With r2SCAN, we obtain for HfTi4Zn (P4/mmm, tetragonal) a magnitude of C_Q(Zn) of 5.09 MHz and a frequency of the uppermost Zn NQR line of 1.53 MHz.
With r2SCAN, we obtain for Ta4NiPt (P4/mcc, tetragonal) a magnitude of C_Q(Ni) of 25.8 MHz and a frequency of the uppermost Ni NQR line of 12.9 MHz.
Calculations on YTOS (Y2Ti2O5S2) (I4/mmm, tetragonal) with HSE06 yield a calculated E_gap of 1.96 eV. In experiments on it, the band gap is 1.9 eV (Ruddlesden-Popper type layered perovskite, tetragonal, powder, UV-vis diffuse reflectance spectroscopy).
With r2SCAN, we obtain for Mg2Au2Bi (P4/mbm) a real part of the dielectric function at 633 nm of -9.5 and an imaginary permittivity ε″ at 633 nm of 31.
Calculations on FeNbTe2 (P21/c) with r²SCAN+rVV10 (remark: metallic, and in good metals electrons carry most of the heat) yield a ratio of bulk modulus to shear modulus of 2.24, a longitudinal sound velocity v_L of 2.85 km s⁻¹, a transverse elastic wave velocity v_t of 1.51 km s⁻¹, a Debye-averaged speed of sound of 1.69 km s⁻¹, a Debye characteristic temperature of 175 K and a glass limit of κ_lat of 0.39 W/m-K.
Calculations on beta-zinc pyrovanadate (C2/m, monoclinic) with r2SCAN yield an avg. Bader vol. (Zn) of 9.5 Å³, an avg. Bader vol. (V) of 7.1 Å³ and an avg. Bader vol. (O) of 14.3 Å³.
With r2SCAN, we obtain for ZrNiCu (I4mm, tetragonal) a width of the hyperbolic region of 0.00 eV and an interband ε_2 averaged over 800–2500 nm of 14.
With r²SCAN+rVV10, we obtain for BiSI (P21/m) an effective mass of holes at an angle of 3° to [101] of 0.83 mₑ, a hole effective mass along [010] of 1.9 mₑ and an effective mass of holes at an angle of 8° to [10−1] of 2.8 mₑ.